Within r2SCAN+rVV10, TiMo3S5Se3 in P3m1 is found to have an electronic density of states near the Fermi level (within about 0.4 eV) of 0.452 states/eV per atom, a Hill-averaged shear modulus GH of 34.79 GPa, a Hill-averaged Young's modulus of 84.00 GPa, an elastic tensor component C11 of 164.0 GPa, an elastic tensor component C12 of 16.96 GPa and an elastic tensor component C13 of 19.06 GPa.
In the lab, LiBeSb (P63mc) shows a volume of 16.78 Å³/atom (diffraction). Within DFT-r2SCAN, LiBeSb (lithium beryllium antimonide) in P63mc is found to have a volume per atom of 17.0 Å3/atom.
Within DFT-PBEsol, Fe3Co4Ge (iron cobalt germanide) in P4/mmm (pressurized to 8 GPa) is found to have an electronic density of states near the Fermi level (within about 0.2 eV) of 0.790 states/eV per atom, a near-EF spin polarization of -52.84 % and a maximum local spin moment of 2.755 μB.
intermetallic Hf3RuCd2 in P4/mmm was studied in vdW-DF, where its calculated electronic band gap equals 0.00 eV.
Within DFT-HSE06, intermetallic Ta2W2Cu in I4/mmm (remark: without LO-TO splitting) is found to have a top zone-centre optical mode of 199 cm⁻¹.
Ca2Mg3Pd2 in C2/m (+2% biaxial strain in the (001) plane) was studied in DFT-r2SCAN, where its calculated electronic band gap equals 0.00 eV.
calcium monoaluminate (CaAl2O4) in P21/m was studied in DFT-r2SCAN, where its avg. distance from Ca to its 7 NNs equals 2.426 angstrom.
Within DFT-r2SCAN, cobalt diboride (CoB2) in P63/mmc is found to have a calculated density of 5.833 g cm⁻³, a mean NN distance of 1.886 angstrom, an a-axis length of 2.851 angstrom, a c-axis lattice parameter of 6.517 angstrom and an average Co-site bond length (8 nearest neighbors) of 2.050 angstrom.